compound & symmetry & measured & method & result \\
\hline
monoclinic GeVO$_{2}$ & C2/m & - & r²SCAN+U & largest spin moment within a sphere 1.48 μB \\
CoNi3Ga4 & I4/mmm & - & r2SCAN meta-GGA & largest spin moment within a sphere 1.28 μB \\
trigonal CrKTeO$_{6}$ & P312 & - & r2SCAN meta-GGA & largest spin moment within a sphere 0.94 μB \\
monoclinic TcTlRbBr$_{6}$ & C2/c & - & r²SCAN+rVV10 & largest spin moment within a sphere 2.15 μB \\
Fe$_{2}$O$_{4}$B warwickite & P2$_{1}$/c & - & r²SCAN+U & largest spin moment within a sphere 3.95 μB; best other order less best altermagnet -0.6 meV per magnetic atom \\
cubic Mn$_{2}$Mo & Fd$\bar{3}$m & - & r2SCAN meta-GGA & largest spin moment within a sphere 2.92 μB; best other order less best altermagnet -24 meV per magnetic atom \\
monoclinic FeBiO$_{3}$ & C2/m & FeBiO3 (R3c): ordered moment = 3.9 μB (for Fe, give or take 0.2, including the spin that spreads onto neighbouring oxygen, at 5 K, by inelastic neutron scattering, on a single crystal) & r²SCAN+U & largest spin moment within a sphere 3.94 μB; mean spin splitting in the top 1 eV of filled states 0.036 eV; mean spin splitting in the bottom 1 eV of empty states 0.016 eV; best other order less best altermagnet 44 meV per magnetic atom \\
orthorhombic V$_{2}$LiO$_{5}$ & Pnma & - & r²SCAN+U & largest spin moment within a sphere 0.63 μB; best other order less best altermagnet -4.7 meV per magnetic atom \\
tetragonal Ga$_{8}$Co$_{4}$Sc & I4/mmm & - & r2SCAN meta-GGA & largest spin moment within a sphere 0.75 μB; best other order less best altermagnet -4.0 meV per magnetic atom \\
trigonal PtPdBaO$_{6}$ & P312 & - & r2SCAN meta-GGA & largest spin moment within a sphere 0.45 μB \\
monoclinic CoCuKCl$_{5}$ & C2/c & - & r²SCAN+U+rVV10 & largest spin moment within a sphere 2.57 μB \\
monoclinic CrMg$_{3}$Br$_{8}$ & C2/m & - & r²SCAN+U+rVV10 & largest spin moment within a sphere 3.57 μB \\